{"compound": "L10 FePt", "space_group": "P4/mmm", "expt.": "ordered moment = 2.8 μB (for Fe, by neutron diffraction, on a bulk sample)", "method": "PBEsol", "remark": "not the ground state", "density of states within about 0.4 eV of the Fermi level [states/eV per atom]": 1.072, "largest spin moment on one atom [μB]": 2.818}
{"compound": "SnHfO4", "space_group": "Cmmm", "system": "+3% biaxial strain in the (001) plane", "method": "PET-OMat-S (machine-learned potential)", "volume [Å³ per atom]": 13.2}
{"compound": "ordered InP0.5Sb0.5", "space_group": "Cm", "system": "-1.5% biaxial strain in the (001) plane", "method": "LDA", "longest distance from P to its first shell of neighbours [Å]": 2.756, "strain normal to the (001) plane [%]": 1.669}
{"compound": "α-silicon nitride", "system": "+3% biaxial strain in the (11-20) plane, other dimensions held", "method": "PBEsol", "mean distance to the nearest neighbour [Å]": 1.762, "shortest distance from Si to its first shell of neighbours [Å]": 1.751, "longest distance from Si to its first shell of neighbours [Å]": 1.792}
{"compound": "1T-SnSSe", "system": "+1.2% uniaxial strain along [11-20]", "method": "PBE+D3(BJ)", "remark": "without LO-TO splitting", "highest zone-center phonon frequency [cm⁻¹]": 303}
{"compound": "Mn2GeMoO7", "space_group": "Cm", "method": "PET-OMat-S (machine-learned potential)", "bulk modulus [GPa]": 96}
{"compound": "manganese telluride (MnTe)", "space_group": "P63/mmc", "expt.": "optical gap = 1.3 eV (B8)", "method": "r²SCAN", "theoretical band gap [eV]": 0.23}
{"compound": "Bi3Tl2Pt4Br3", "system": "freestanding sheet, on the lattice of Pt4Tl2Bi3I3", "method": "HSE06@PBE", "theoretical smallest direct gap [eV]": 1.761}
{"compound": "Ag2Pt", "space_group": "Fm-3m", "method": "PW91", "theoretical band gap [eV]": 0.00}
{"compound": "PbSnTi2O6", "space_group": "P4/mmm", "method": "optB88-vdW", "remark": "doubtful", "mean electron effective mass [electron masses]": 0.69}
{"compound": "Na3SbAs2Cl2", "space_group": "Fmm2", "system": "at 4.5 GPa", "method": "r²SCAN", "remark": "doubtful", "density of states within about 0.2 eV of the Fermi level [states/eV per atom]": 0.288}
{"compound": "Si3C2Ge", "space_group": "P3m1", "method": "GFN1-xTB (tight binding)", "density of states within about 0.4 eV of the Fermi level [states/eV per atom]": 0.280}
{"compound": "CuAu-I Ga0.5Al0.5As", "system": "-0.5% biaxial strain in the (001) plane", "method": "PBEsol+D3", "hole mass (harmonic mean over directions) [m_e]": 0.130}
{"compound": "ScAlO3", "space_group": "R3c", "system": "-1.6% biaxial strain in the (0001) plane", "method": "LDA", "strain normal to the (0001) plane [%]": 1.380}
{"compound": "ZrCu", "space_group": "Cm", "system": "-3% biaxial strain in the (010) plane", "method": "PBE", "density of states within about 0.2 eV of the Fermi level [states/eV per atom]": 1.073, "energy relative to the unstrained cell [meV/atom]": 17.96, "mean in-plane stress, positive in tension [GPa]": -5.628}
{"compound": "palladium(II) selenide (PdSe)", "space_group": "P42/m", "system": "+3% biaxial strain in the (001) plane", "method": "PBE", "energy relative to the unstrained cell [meV/atom]": 13.30, "mean in-plane stress, positive in tension [GPa]": 3.339}
{"compound": "HfCaH6", "space_group": "R-3m", "method": "AM05", "density of states within about 0.2 eV of the Fermi level [states/eV per atom]": 0.054}
{"compound": "Zn8Ag5", "space_group": "I-43m", "system": "+3% uniaxial strain along [111]", "method": "PBEsol", "uniaxial stress, positive in tension [GPa]": 2.786}
{"compound": "Sn2ZrGeS4Se4", "space_group": "C2", "method": "PBEsol", "volume [Å³ per atom]": 28.2}
{"compound": "SrPdF4", "space_group": "I4/mcm", "method": "MACE-MPA-0 (machine-learned potential)", "volume [Å³ per atom]": 15.9}
{"compound": "ordered W0.5Mo0.5O3", "system": "freestanding sheet", "method": "PBEsol", "remark": "doubtful", "electron affinity [eV]": 7.92}
{"compound": "GaB2N2P", "space_group": "P3m1", "system": "at 16 GPa", "method": "GLLB-SC", "theoretical band gap [eV]": 1.06}
{"compound": "AlInScN3", "space_group": "P-3m1", "method": "PBE", "theoretical band gap [eV]": 0.99}
{"compound": "IGZO (InGaZnO4)", "space_group": "R3m", "system": "+3% uniaxial strain along [0001], other dimensions held", "expt.": "unstrained InGaZnO4 (amorphous): electron mass = 0.34 m_e", "method": "PBE", "mean electron effective mass [electron masses]": 0.18}
{"compound": "Ga2B2N3Sb", "space_group": "Amm2", "method": "rSCAN", "remark": "doubtful", "density of states within about 0.2 eV of the Fermi level [states/eV per atom]": 0.063}
{"compound": "Ce2ZrSe6", "space_group": "P-3m1", "method": "SevenNet-0 (machine-learned potential)", "remark": "doubtful: it relaxed to a cell whose proportions differ from the given one's by over 8%", "elastic constant C44 [GPa]": 20.35, "Poisson's ratio (Hill average)": 0.376, "longitudinal speed of sound in a polycrystal [km/s]": 3.624, "transverse speed of sound in a polycrystal [km/s]": 1.614, "elastic Debye temperature [K]": 182.1}
{"compound": "Hg3S2Te", "space_group": "C2", "system": "+1.2% biaxial strain in the (100) plane", "method": "PBE+D3(BJ)", "volume [Å³ per atom]": 26.4}
{"compound": "Al3NP2", "space_group": "P3m1", "system": "+3% biaxial strain in the (0001) plane", "method": "PBE", "energy relative to the unstrained cell [meV/atom]": 17.87, "mean in-plane stress, positive in tension [GPa]": 5.347}
{"compound": "Ga3PtSm", "space_group": "I-4m2", "method": "WC", "theoretical band gap [eV]": 0.00}
{"compound": "BiCdBaF", "space_group": "P4/nmm", "method": "r²SCAN", "hole mass (harmonic mean over directions) [m_e]": 0.282}
{"compound": "In2AlP3", "space_group": "I-4m2", "system": "on the lattice of In2AlAs3", "method": "PET-OMat-S (machine-learned potential)", "lowest optical phonon at the zone centre (negative if imaginary) [cm⁻¹]": 69.57}
{"compound": "ordered ZnGa0.5In1.5O4", "space_group": "R-3m", "system": "+2.4% biaxial strain in the (0001) plane, other dimensions held", "method": "PET-OMat-S (machine-learned potential)", "energy relative to the unstrained cell [meV/atom]": 13.64, "mean in-plane stress, positive in tension [GPa]": 6.741}